Calculated properties

* MgCdHgS3 (space group Cm): r2SCAN lattice parameter a 21.38 Å, length of lattice vector b 4.131 Å, lattice parameter c 6.707 Å
* HfFe5B2 (space group Immm), neutral V(Fe) (10-fold site), 24-atom cell: OFR2 DOS near EF (about ±0.4 eV) 0.590 states/eV per atom, spin polarisation in the vicinity of the Fermi level -8.55 %, total magnetization of the cell 26.36 μB, largest single-site spin moment (m_max) 2.087 μB
* MgLaNi2P2 (space group P-3m1): N12 (remark: doubtful: it includes the strain energy of another functional's geometry) heat of formation -0.98 eV per atom
* Nb2C (space group Pnma), Si substituting for C, 1 in 8: rev-vdW-DF2 (remark: doubtful: it includes the strain energy of another functional's geometry) ΔE_sub 3.00 eV
* CoAuSn4 (space group P4/mmm), (101) surface, 3.7 Å film: r2SCAN (remark: doubtful) DOS near EF (about ±0.2 eV) 0.798 states/eV per atom
* rubidium hydrosulfide (100) surface (space group Cmcm), 12.2 Å film: BLYP ionization potential 4.10 eV
* Mg4NiAu2 (space group R-3m): r2SCAN+rVV10 calculated energy band gap 0.00 eV
* UAgCu4 (space group F-43m), Ta(U), 1 in 4: LDA (remark: not the ground state; doubtful: it includes the strain energy of another functional's geometry) ΔE_sub -0.86 eV
* cobalt monosilicide (space group R-3m): mBEEF magnetic moment per atom 0.46 Bohr magnetons per atom
* ferroelectric lithium niobate: DSH calculated maximum bandgap in the neighbourhood of the Fermi energy 6.013 eV, calculated gap between the highest occupied and lowest unoccupied levels 6.013 eV; vs experimental value: optical gap 3.81 eV (optical absorption)
* Sc3In2Al (space group P4/mmm), neutral V(Al), 24-atom cell, from the pure elements: r2SCAN formation enthalpy 2.23 eV
* FrAsH (space group C2/m): r2SCAN+SOC (remark: doubtful: it includes the strain energy of another functional's geometry) heat of formation -0.37 eV per atom
* Cu2InAlTe4 (space group I-42m): HSE06 calculated energy band gap 1.17 eV
* Sr2SnI6 (space group C2/m), nanosheet, 1 layer: r2SCAN+rVV10 electron affinity (EA) 3.54 eV
* Pb2CdS3 (001) surface (space group Cmcm), 8.7 Å film: HSE06 ionization potential 4.96 eV
* Fe2NiTe2, Ga(Fe) in a sheet, 1 in 8: HSE06 (remark: doubtful) total magnetization of the cell 24.99 μB
* Ni2CuAl5 (space group R3m): HSE06 (remark: doubtful: it includes the strain energy of another functional's geometry) heat of formation -0.17 eV per atom
* La4As2SbBi (space group P2/m), Lu(La) (next to 3 As, 2 Bi and 1 Sb), 1 in 16: r2SCAN ΔE_sub 0.79 eV
* Ni3Fe (0001) surface (space group P63/mmc), 6.0 Å film: EAM (force field) surface energy per unit area 1.63 J/m2
* La3AuS6 (110) surface (space group P-1), 7.1 Å film: HSE06 calculated smallest valence-to-conduction band gap at the same k-point 1.731 eV
* PtNi5Al6 (space group Pmmm), neutral Pt(Al) (next to 6 Al and 8 Ni), 24-atom cell: r2SCAN (remark: doubtful: the result may have an error that comes from the set-up or the analysis) average outward relaxation of the first-neighbor shell around the defect 0.032 Å
* cubic perovskite BaMoO3, Nb(Ba), 1 in 8: vdW-DF-cx (remark: doubtful: the cell's symmetry or starting geometry may have kept it from a lower structure) DOS near EF (about ±0.4 eV) 0.489 states/eV per atom
* LaYAgAl (110) surface (space group P4mm), 10.1 Å film: SevenNet-0 (machine-learned potential) surface energy per unit area 0.66 J/m2
* WCo5 (space group P-62m), (10-10) surface, 3.8 Å film: HSE06 (remark: doubtful: the cells may be in different spin or electronic states, so their differences needn't come from the stated change) DOS near EF (about ±0.2 eV) 0.189 states/eV per atom, spin polarisation in the vicinity of the Fermi level -17.03 %, largest single-site spin moment (m_max) 2.285 μB
* In2Ga2AsSb3 (space group P3m1), (11-20) surface, 11.0 Å film: SCAN+rVV10 ionization potential 4.81 eV
* Mg2Cd3SeTe4 (11-20) surface (space group R3m), 9.0 Å film: LDA ionization potential 5.72 eV
* NbW2S3Se3 (space group P3m1), Sb substituting for Nb, 1 in 4: LDA DOS near EF (about ±0.4 eV) 0.184 states/eV per atom
* Ba2Pt3CuGe4 (space group P-4m2), neutral Pt(Ge) (site 2 of 3), 30-atom cell, from the pure elements: r2SCAN formation enthalpy 0.77 eV
* Zr4CN (110) surface (space group I41md), 5.4 Å film: optB88-vdW work function 3.23 eV
* Ti2Ni (space group Fd-3m), substitutional vanadium impurity at the Ti site (6-fold site), 1 in 16: SOGGA11 DOS near EF (about ±0.4 eV) 1.567 states/eV per atom
* Lu5Sn3O (space group Fmmm), P(O), 1 in 4: GAM DOS near EF (about ±0.4 eV) 0.627 states/eV per atom
* NbW4AlN6 (space group P3m1), neutral Al-on-W antisite (site 3 of 4), 48-atom cell, from the pure elements: PBEsol formation enthalpy -0.22 eV